DFT results

Q: What does r²SCAN+rVV10 give for orthorhombic antiperovskite Ca₃SiO (Pnma, no. 62)?
A: The calculated band gap Eg is 0.32 eV.
When it is measured, the band gap is 0.87 eV (powder, diffuse reflectance).

Task: estimate the DFT-HSE06 result for trigonal LaLuCu₂O₄ (P-3m1, no. 164).
Answer: calculated band gap Eg 3.98 eV

Q: What does WC give for tetragonal BaPbTa₂O₆ (P4/mmm, no. 123) (ε_biax = -1% in the (001) plane)?
A: The calculated band gap Eg is 0.00 eV.

Q: What does SG4 give for orthorhombic ordered NbCoGe₀.₅Si₀.₅ (Pmc2₁, no. 26)?
A: The calculated band gap Eg is 0.00 eV.

Task: estimate the LAK result for Ruddlesden–Popper K₃Cd₂F₇.
Answer: calculated band gap Eg 4.24 eV

Task: estimate the DFT-HSE06 result for triclinic AgAu₃Hg₄S₄ (P-1, no. 2).
Answer: calculated band gap Eg 1.98 eV

Q: What does DFT-HSE06 give for tetragonal Bi₂O₂Se (bismuth oxyselenide) (I4/mmm, no. 139)?
A: The calculated band gap Eg is 1.24 eV.

Q: What does DFT-PBEsol give for monoclinic Si₅Te₆ (C2/m, no. 12)?
A: The calculated band gap Eg is 0.00 eV.

Q: What does GW (G0W0@PBEsol) give for triclinic PSiF₇ (P-1, no. 2)?
A: The calculated band gap Eg is 7.20 eV.

Task: estimate the r²SCANh result for KCO2H (Cmcm).
Answer: calculated band gap Eg 5.79 eV

Q: What does DFT-HSE06 give for rhombohedral Al₇P₂BiSb₄ (R3m, no. 160)?
A: The calculated band gap Eg is 0.51 eV.

Task: estimate the DFT-HSE06 result for tetragonal ZrPt₃ (I4/mmm, no. 139) (in the unit cell of ZrAl₃).
Answer: calculated band gap Eg 0.00 eV

Q: What does DFT-r2SCAN give for cubic Nb₈AlCo₃Mo₄ (Pm-3m, no. 221)?
A: The calculated band gap Eg is 0.00 eV.

Task: estimate the WC result for orthorhombic NbV₂Si (Ama2, no. 40).
Answer: calculated band gap Eg 0.00 eV

Q: What does MN15-L give for cubic Mn₃Cr₅ (Im-3m, no. 229)?
A: The calculated band gap Eg is 0.00 eV.

Q: What does DFT-PBEsol give for orthorhombic MoCo₅ (Cmmm, no. 65) (ε_biax = -3% in the (100) plane)?
A: The calculated band gap Eg is 0.00 eV.

Task: estimate the DFT-HSE06 result for trigonal GeSi₂ (P-3m1, no. 164) (ε_biax = -2.4% in the (0001) plane).
Answer: calculated band gap Eg 0.63 eV

Q: What does HSE06+D3 give for Mo3Se4Te2 (P3m1) (at 4 GPa)?
A: The calculated band gap Eg is 0.79 eV.

Task: estimate the DFT-PBEsol result for trigonal Sc₂GeTe (P3m1, no. 156) (P3m1 ordering, 38% unlike pairs).
Answer: calculated band gap Eg 0.00 eV

Q: What does DD-PBE0 give for trigonal SrAg₂SeTe (P3m1, no. 156) (ε_biax = +3% in the (10-10) plane, all other strains zero)?
A: The calculated band gap Eg is 0.99 eV.

Q: What does DFT-r2SCAN give for rhombohedral AuCuBr₆ (R-3, no. 148) (ε_biax = -2% in the (0001) plane)?
A: The calculated band gap Eg is 0.00 eV.

Task: estimate the DFT (LDA) result for cubic VAl₁₂ (Im-3, no. 204).
Answer: calculated band gap Eg 0.00 eV

Task: estimate the TASK result for monoclinic La₄SnPbO₁₀ (P2/m, no. 10).
Answer: calculated band gap Eg 2.24 eV

Task: estimate the DFT-HSE06 result for tetragonal ordered La₂Ni₃AuSi₀.₅Ge₃.₅ (I-42m, no. 121) (ε_biax = +1% in the (001) plane).
Answer: calculated band gap Eg 0.00 eV

Q: What does HSEsol give for γ-MoNi₃ (ε_biax = +2.4% in the (001) plane, all other strains zero)?
A: The calculated band gap Eg is 0.00 eV.

Task: estimate the DFT-PBEsol result for Cd2Mg3S3Se2 (Imm2).
Answer: calculated band gap Eg 1.77 eV

Q: What does DFT-r2SCAN give for orthorhombic CuZnGa₂ (Cmcm, no. 63) (ε_biax = -3% in the (010) plane)?
A: The calculated band gap Eg is 0.00 eV.

Task: estimate the HSE12 result for monoclinic Ag₂ZnSiSe₂Te₂ (C2, no. 5).
Answer: calculated band gap Eg 1.51 eV

Task: estimate the HSEsol result for Ba2AgCd4Al3 (P-4m2) (on the lattice of Ba2AgIn4Al3).
Answer: calculated band gap Eg 0.00 eV

Q: What does revTPSS give for orthorhombic Cd₃SnF₂ (Cmcm, no. 63) (1 GPa)?
A: The calculated band gap Eg is 0.00 eV.

Q: What does HSE06+D3(BJ) give for monoclinic WSSe (Cm, no. 8)?
A: The calculated band gap Eg is 1.53 eV.
In the lab, WSSe (P3m1) shows an optical gap of 1.9 eV (film, 1 layer, 0 K, photoluminescence).

Task: estimate the DSH result for CsPbInCl6 (P312) (+1.5% biaxial strain in the (0001) plane, other dimensions held).
Answer: calculated band gap Eg 6.47 eV